Calculations on K4Ba10CuNb15O50 (P2/m) with r²SCAN yield a bulk modulus of 86 GPa.
With HSEsol, we obtain for Cd₁₆Zn₁₆OTe₃₁ (Cmm2) a density of 5.87 g/cm³ and an energy above competing phases of 39 meV/atom.
Calculations on Li6Ag3Ta15O44 (R-3) with r²SCAN yield a density of 7.71 g/cm³, an energy above competing phases of 67 meV/atom and a cohesive energy of 6.55 eV/atom.
With r²SCAN, we obtain for the zirconium aluminum carbide Zr₅Al₆C₉ (R3̄m) a shear modulus of 164 GPa and a Young's modulus of 388 GPa.
Calculations on the strontium calcium hafnium oxide SrCaHf₂O₆ (R3) with r2SCAN+rVV10 yield an energy above competing phases of 23 meV/atom.
With r²SCAN, we obtain for Ca3Au (Pnma) a volume of 32.9 Å³/atom. Experiment gives Ca3Au (Pnma) a volume of 33.03 Å³/atom (diffraction).
Calculations on K6PdI4 (R-3c) with r2SCAN+rVV10 yield a formation energy of -1.13 eV/atom.
Calculations on the potassium palladium sulfide K₂PdS (Cmcm) with r²SCAN yield a magnetic moment of 0.00 μB/atom.
With r2SCAN+rVV10, we obtain for Sc₅Se₅S₃ (100) (P2₁) a surface energy of 0.61 J/m2.
Calculations on a (100)-oriented surface of barium indium oxide BaIn₂O₄ (Pnma) with r²SCAN yield an ionization potential of 3.33 eV.
Calculations on OsSi₂P₄ (010) (Cm) with r²SCAN yield a work function of 5.17 eV.
With r2SCAN+U, we obtain for Na₇Pr₁₆MnRu₇SiO₄₈ (P1̄) a shear modulus of 63 GPa and a Young's modulus of 162 GPa.
Calculations on LiPd₆Pb intermetallic (P6₃/mmc) with r²SCAN yield a bulk modulus of 138 GPa.
Calculations on the copper titanium oxide Cu₂Ti₃O₇ (P1̄) with r2SCAN+U yield a magnetic moment of 0.00 μB/atom.
With HSE06, we obtain for LiPb3SiSe4I3 (P63) a theoretical least direct gap of 3.17 eV, a density of 5.89 g/cm³ and an energy above competing phases of 16 meV/atom.
Calculations on Y5Sn4 (Pnma) with PBEsol yield a magnetic moment of 0.00 μB/atom.